Calculated properties

- Hf1 Rh2 Zn1 (space group P4/mmm): r2SCAN resistivity times mean free path, ρλ (along c) 32.59 10⁻¹⁶ Ω m²
- Ga1 Sb1 (space group R-3m), -1% uniaxial strain along [0001]: BEEF-vdW density of states within about 0.2 eV of the Fermi level 0.051 states/eV per atom, energy relative to the unstrained cell 0.844 meV/atom, uniaxial stress, positive in tension -0.816 GPa
- Hf2MoN (space group Immm): N12 lowest optical phonon at the zone centre (negative if imaginary) 139.1 cm⁻¹
- cinnabar-type CdTe: SOGGA volume 29.9 Å³/atom [measured: CdTe (F-43m): volume 34.01 Å³/atom (diffraction)]